Calculated properties

Within HSE06, Gd2 O6 Te1 (P2_12_12_1, #19) is found to have a computed Eg (direct) of 5.28 eV, a density ρ of 7.27 g/cm3 and an E_compound − E_competing phases of -140 meV/atom.
Within r2SCAN+rVV10, Au1 Sb1 Sr2 (Fm-3m, #225) is found to have a compression modulus of 43 GPa.
Ge1 Hf1 V1 (I4/mmm, #139) was studied in PBEsol, where its heat of formation equals -0.7 eV per atom.
Within r2SCAN+rVV10, SrPdGe3 (I4mm) is found to have a compression modulus of 83 GPa.
Within PBEsol, Ti1 V5(21-1) (C2/m, #12) is found to have an electron work function of 3.8 eV.
Within PBEsol, Co3 Si1(30-31) (P6_3/mmc, #194) (spin-restricted) is found to have an electron work function of 5.0 eV.
Within r²SCAN, LiMgPdSn-type MnFeCoGe is found to have a net spin moment of 1.0 μB/atom. In the lab, MnFeCoGe (F-43m) shows a saturation moment per atom of 0.95 μB (quaternary Heusler, Y type, quoted from earlier experiment).
beta-Cu(H2PO2)2 was studied in HSE06, where its computed VBM–CBM gap equals 4.3 eV.
Al2 Co3 Fe1(11-20) (P-3m1, #164) was studied in r²SCAN, where its electron work function equals 4.8 eV.
Within r²SCAN, Fe5 Mn24 (Fmm2, #42) (remark: the magnetic order is undecided) is found to have a maximum magnetic moment on an individual atom of 3.49 Bohr magnetons, a magnetization of 0.00 T and a magnitude of the spin polarization at the Fermi level of 0.00 %.
K1 O3 Rb1 Si1 (Ama2, #40) was studied in HSE06, where its computed Eg (direct) equals 5.47 eV.
Pb2GeTeSe2 (P3m1) was studied in HSE06, where its computed Eg (direct) equals 0.89 eV and its computed E_gap with SO coupling equals 0.49 eV.
Within r²SCAN, Hf1 N4 Sc4 (I4/m, #87) is found to have a volume per atom of 13 Å³ per atom.
Within r²SCAN, As1 Cu1 Hf1 Si1(001) (P4/nmm, #129) is found to have a surface formation energy of 1.4 J m-2.
Fe6 Ga6 Sc1 (Immm, #71) was studied in r²SCAN, where its density ρ equals 7.37 g/cm3, its E_compound − E_competing phases equals -24 meV/atom, its E_coh equals 4.05 eV per atom and its electronic DOS g(EF) equals 0.40 per eV per atom.
Within r²SCAN, Y2Ru (Pnma) is found to have a heat of formation of -0.3 eV per atom.
Within r²SCAN, B6 Cs1 (Pm-3m, #221) is found to have a compression modulus of 134 GPa.
Zr2TlC MAX phase was studied in r²SCAN, where its density ρ equals 8.93 g/cm3, its E_compound − E_competing phases equals -63 meV/atom, its E_coh equals 6.02 eV per atom and its electronic DOS g(EF) equals 0.28 per eV per atom. In the lab, it shows a density of 9.17 g/cm³ (M2AX (211 MAX phase), theoretical density from lattice parameters).
Within diffusion Monte Carlo on cohesion (with LDA's fixed nodes, against r2SCAN), F8 Mg3 Na2 (C2/m, #12) is found to have a diffusion Monte Carlo correction to the cohesive energy of -0.03 eV per atom.
Zn1 Zr2 (I4/mmm, #139) was studied in r²SCAN, where its DOS(EF)/(mean DOS on the emptier side) equals 1.028 and its average electronic DOS on the emptier side of EF equals 0.92 per eV per atom.
Within r²SCAN, Pt4 V1 (I4/m, #87) is found to have a compression modulus of 246 GPa.
Cu3 Ga3 Se8 Si1 (P-4, #81) was studied in r²SCAN, where its net spin moment equals 0.0 μB/atom.
Co1 O8 V3 (Iba2, #45) was studied in r2SCAN+U (remark: the magnetic order is undecided), where its net spin moment equals 0.0 μB/atom.
Within r2SCAN+U, HfVI6 (R3) is found to have a shear modulus μ of 7 GPa and an E of 16 GPa.
Within r²SCAN, the (20-21) surface of MnAl3 (P-6m2) is found to have a surface formation energy of 1.3 J m-2.
Within derived from the RPA on the spins' coupling (on r2SCAN+U's orbitals), Cu1 Gd3 O6 (Cmc2_1, #36) is found to have a RPA energy of the ferromagnetic state relative to the most stable antiparallel order of 8.6 meV per magnetic atom.
Fe5Co6Ge (Immm) was studied in the RPA on a reaction (on r2SCAN's orbitals), where its energy released on reaction with solid S (RPA) equals 0.76 eV per S atom.
Within rev-vdW-DF2, Br1 Cl2 Si1 (C2/m, #12) is found to have a net spin moment of 0.0 μB/atom.
CuTaO3 (C2/m) was studied in r²SCAN, where its density ρ equals 7.08 g/cm3, its E_compound − E_competing phases equals 42 meV/atom and its E_coh equals 6.32 eV per atom.
Within HSE06, Cr7 O24 P6 (P-1, #2) is found to have a computed VBM–CBM gap of 2.2 eV.
Within r2SCAN+rVV10, As1 P1 Sn1 Zn1(121) (I2_12_12_1, #24) is found to have a surface formation energy of 0.9 J m-2.
Within r²SCAN, the (110) surface of Tc3P (I-42m) is found to have a surface formation energy of 1.6 J m-2.